Calculated properties

We ran PET-OMat-S (machine-learned potential) on Cr<sub>3</sub>Fe<sub>3</sub>GaBi (space group Pm, No. 6) (-4.5% [100] uniaxial strain) and found that its V/N is 14 Å³/atom.
We ran DFT-PBEsol on Co<sub>2</sub>AgCu (space group R3m, No. 160) (biaxially strained by -1% in the (0001) plane) and found that its V/N is 12 Å³/atom.
We ran DFT-PBEsol on B2 NiAl (space group Pm-3m, No. 221) and found that its V/N is 12 Å³/atom. In experiments on NiAl (Pm-3m), the volume is 11.96 Å³/atom (diffraction).
When galena (PbS) (space group Fm-3m, No. 225) (+2.4% [111] uniaxial strain) is calculated with PET-MAD-S 1.6 (machine-learned potential), the V/N is 27 Å³/atom. In experiments on unstrained PbS (Fm-3m), the volume is 26.15 Å³/atom (diffraction).
When TiO<sub>2</sub> (space group P3<sub>2</sub>21, No. 154) (biaxially strained by -1.5% in the (0001) plane) is calculated with PET-OMat-S+D3(BJ) (machine-learned potential), the V/N is 17 Å³/atom. In experiments on unstrained TiO2 (P42/mnm), the volume is 10.41 Å³/atom (diffraction).
We ran DFT (r2SCAN) on greenockite (CdS) and found that its V/N is 25 Å³/atom. Experiment gives CdS (P63mc) a volume of 25.12 Å³/atom (diffraction).
We ran DFT-PBE on YNiSi (space group Pnma, No. 62) and found that its V/N is 17 Å³/atom.
When 2H-CuInO2 (space group P63/mmc) (-3% biaxial strain in the (0001) plane) is calculated with PET-OMAD-S (machine-learned potential), the V/N is 13 Å³/atom. Experiment gives unstrained CuInO2 (R-3m) a volume of 13.60 Å³/atom (diffraction).